{"compound": "tetragonal Fe4HoP2", "space_group": "P4_2/mnm", "method": "DFT (r2SCAN)", "shear modulus [GPa]": 64, "Young's modulus [GPa]": 168}
{"compound": "KInTe2", "space_group": "I4/mcm", "method": "DFT (r2SCAN)", "density [g/cm³]": 4.82, "energy above competing phases [meV/atom]": -74, "cohesive energy [eV/atom]": 2.84}
{"compound": "ErAlGeO5", "space_group": "Pbam", "method": "DFT (r2SCAN)", "bulk modulus [GPa]": 203}
{"compound": "orthorhombic Al4Co", "space_group": "Imma", "method": "DFT (r2SCAN)", "shear modulus [GPa]": 62, "Young's modulus [GPa]": 156}
{"compound": "cubic Fe3Pt", "space_group": "Fm-3m", "method": "DFT (r2SCAN)", "density [g/cm³]": 11.61, "energy above competing phases [meV/atom]": 27, "cohesive energy [eV/atom]": 5.09, "states at Fermi level [per eV per atom]": 0.58}
{"compound": "tetragonal BeCdN4Si2", "space_group": "I-4", "system": "(110) facet", "method": "DFT (r2SCAN)", "surface energy [J/m2]": 2.0}
{"compound": "orthorhombic Nb3V5", "space_group": "Cmmm", "system": "(010) facet", "method": "DFT (r2SCAN)", "surface energy [J/m2]": 2.3}
{"compound": "rhombohedral In2MgN2", "space_group": "R-3m", "system": "oxygen at an interstitial site (O_i)", "method": "the study of a defect (r2SCAN, against HSE06's band edges)", "defect's formation energy in mid-gap, under the growth that favours it [eV]": 3.21, "interstitial's formation energy in mid-gap, from its element [eV]": -1.33}
{"compound": "orthorhombic CuGeHf", "space_group": "Pnma", "method": "DFT (r2SCAN)", "density [g/cm³]": 11.09, "energy above competing phases [meV/atom]": 16, "cohesive energy [eV/atom]": 5.25, "states at Fermi level [per eV per atom]": 0.40}
{"compound": "Zn5TeSe4", "space_group": "I-4", "system": "(310) surface", "method": "DFT (r2SCAN)", "surface energy [J/m2]": 0.5}
{"compound": "delta′-SrSiO3", "space_group": "P21/c", "system": "Mn on Si's site", "method": "r2SCAN, against HSE06's band edges", "defect's donor level, below the conduction-band bottom [eV]": 4.50, "defect's acceptor level, above the valence-band top [eV]": 3.12, "defect's deepest level, from the nearer band edge [eV]": 3.12}
{"compound": "trigonal InLi3O3", "space_group": "P-31c", "method": "hybrid DFT (HSE06)", "calculated least direct gap [eV]": 4.77, "calculated band gap with spin-orbit coupling [eV]": 4.74}
{"compound": "tetragonal Sc5Te", "space_group": "P4/mmm", "system": "(001) facet", "method": "r2SCAN+rVV10", "surface energy [J/m2]": 0.7}
{"compound": "tetragonal RbS4Tl", "space_group": "P4/nbm", "system": "(102) facet", "method": "r2SCAN+rVV10", "remark": "perhaps lowered by a distortion", "surface energy [J/m2]": 0.3}
{"compound": "RuNb15N20", "space_group": "Cm", "method": "DFT (r2SCAN)", "formation energy [eV/atom]": -1.1}
{"compound": "Ru3Al2Ge", "space_group": "Cmmm", "method": "DFT (r2SCAN)", "formation energy [eV/atom]": -0.6}
{"compound": "orthorhombic TcZr2", "space_group": "Cmcm", "method": "DFT (r2SCAN)", "formation energy [eV/atom]": -0.3}
{"compound": "Ba2Sn3O8", "space_group": "C2/m", "method": "HSEsol", "calculated band gap [eV]": 3.9}
{"compound": "TiS2", "space_group": "R-3m", "system": "interstitial H", "method": "the study of a defect (r2SCAN+rVV10, against HSE06's band edges)", "defect's formation energy in mid-gap, under the growth that favours it [eV]": 0.66}
{"compound": "trigonal BaLi2MgO8P2", "space_group": "P-3", "method": "the study of doping limits (r2SCAN, against HSE06's band edges)", "n-type doping limit below the conduction-band bottom [eV]": 3.01, "p-type doping limit above the valence-band top [eV]": 1.64}
{"compound": "trigonal AuBe35O36", "space_group": "P3m1", "method": "DFT (r2SCAN)", "formation energy [eV/atom]": -2.8}
{"compound": "YNiGa", "space_group": "Pnma", "method": "DFT (r2SCAN)", "density [g/cm³]": 6.75, "energy above competing phases [meV/atom]": -28, "cohesive energy [eV/atom]": 4.53, "states at Fermi level [per eV per atom]": 0.60}
{"compound": "triclinic Mo3NbO36Sc17", "space_group": "P1", "method": "DFT (r2SCAN)", "density [g/cm³]": 4.45, "energy above competing phases [meV/atom]": 17, "cohesive energy [eV/atom]": 6.86}
{"compound": "tetragonal Lu15O64V16Y", "space_group": "I-4m2", "method": "DFT (r2SCAN)", "density [g/cm³]": 6.16, "energy above competing phases [meV/atom]": 0, "cohesive energy [eV/atom]": 6.64}
{"compound": "tetragonal CaIr4La8", "space_group": "I4/m", "system": "(100) facet", "method": "DFT (r2SCAN)", "surface energy [J/m2]": 0.6}
{"compound": "Sr11CaV24O72", "space_group": "Pm", "method": "DFT (r2SCAN)", "volume [Å³/atom]": 12}
{"compound": "huanzalaite (MgO4W)", "method": "r2SCAN+U", "calculated least direct gap [eV]": 4.04, "experiment": "band gap 4.95 eV (77 K, excitation threshold of thermally stimulated luminescence)"}
{"compound": "SrNb2O6", "space_group": "P21/c", "method": "hybrid DFT (HSE06)", "calculated least direct gap [eV]": 4.53, "calculated band gap with spin-orbit coupling [eV]": 4.53, "experiment": "band gap 4.18 eV (powder, UV-vis diffuse reflectance absorption edge)"}
{"compound": "monoclinic B2O5Sr2", "space_group": "P2_1/c", "method": "DFT (r2SCAN)", "density [g/cm³]": 3.74, "energy above competing phases [meV/atom]": 3, "cohesive energy [eV/atom]": 6.38}
{"compound": "YMgCo2Ni2", "space_group": "Imm2", "method": "r2SCAN+rVV10", "net magnetic moment [μB/atom]": 0.6}
{"compound": "orthorhombic Cu2SeSnTe2", "space_group": "Imm2", "method": "RPBE", "remark": "relaxed again to a volume 9% larger than its try's", "adsorption energy of H less that of OOH by RPBE [eV]": -3.68}
{"compound": "monoclinic Ba2Nb4O18Zr3", "space_group": "P2_1/c", "method": "DFT (r2SCAN)", "density [g/cm³]": 5.38, "energy above competing phases [meV/atom]": 41, "cohesive energy [eV/atom]": 6.92}